DFT results

Q: What does DFT (LDA) give for trigonal MgCd2Zn3Se6 in P31m (under uniaxial strain of +1.2% in the [1-100] direction)?
A: The calculated energy band gap is 0.96 eV.

Q: What does DFT-PBEsol give for orthorhombic W2MoO9 in Cmmm (under uniaxial strain of -1.2% in the [010] direction)?
A: The E_strained − E_unstrained is 2.588 meV atom⁻¹ and the uniaxial stress σ (positive in tension) is -4.297 GPa.

Task: estimate the DFT-r2SCAN result for orthorhombic Ru3Pd2Ge2Si3 in Cmmm (at a pressure of 4.5 GPa).
Answer: distance from Si to its farthest first-shell neighbor 2.603 Å and dilatation ΔV/V -2.006 %

Q: What does PET-OMAD-S (machine-learned potential) give for NbWO4 in Cmmm (remark: without LO-TO splitting)?
A: The highest phonon wavenumber at q = 0 (without LO–TO splitting) is 707 cm⁻¹.

Q: What does DFT-PBE give for monoclinic Nb3WC2 in Cm?
A: The N(E) within ~0.2 eV of EF is 0.402 states/eV per atom.

Q: What does DFT-PBE give for a two-dimensional (2D) nanosheet of MgSnS2 (uniaxial ε = +4% along the shortest lattice translation)?
A: The average electron effective mass is 0.30 m_0.

Q: What does DFT-PBE give for ZnTe (remark: without LO-TO splitting)?
A: The highest phonon wavenumber at q = 0 (without LO–TO splitting) is 167 cm⁻¹.
Measurements on ZnTe (F-43m) find a highest zone-centre phonon of 177 cm⁻¹ (zinc blende, single crystal, 300 K, off-resonance Raman).

Q: What does DFT-r2SCAN give for hexagonal RhCu in P-6m2 (remark: doubtful: it includes the strain energy of another functional's geometry)?
A: The energy per atom referenced to the Pmma structure is -8.24 meV atom⁻¹.

Task: estimate the DFT-PBEsol result for orthorhombic HfMnZn in Ama2 (constrained to the TaMnZn lattice).
Answer: N(E) within ~0.4 eV of EF 0.850 states/eV per atom

Task: estimate the HSE03 result for orthorhombic HfGeO4 in Pnc2.
Answer: calculated direct band gap 4.468 eV

Task: estimate the PBE+D3(BJ) result for monoclinic ordered AlSe0.5S0.5 in P2_1/m.
Answer: atomic volume 23.1 Å^3/atom

Q: What does DFT-PBEsol give for monoclinic ordered Hf0.25Zr0.75Se2 in C2/c?
A: The average distance from the Se site to the atoms in its nearest-neighbour shell is 3.004 Å.

Q: What does DFT-PBE give for La5YO9 in P3m1 (-0.75% biaxial strain in the (11-20) plane)?
A: The strain along the (11-20) plane normal is 0.783 %.

Q: What does DFT-PBE give for orthorhombic ordered Mo0.75W0.25Si2 in Immm?
A: The atomic volume is 13.6 Å^3/atom.

Q: What does rSCAN give for monoclinic TiTaSi4 in C2/m?
A: The N(E) within ~0.4 eV of EF is 0.379 states/eV per atom.

Task: estimate the revPBE+D3(BJ) result for orthorhombic Ag3Sn (under uniaxial strain of +1.5% in the [100] direction).
Answer: N(E) within ~0.2 eV of EF 0.281 states/eV per atom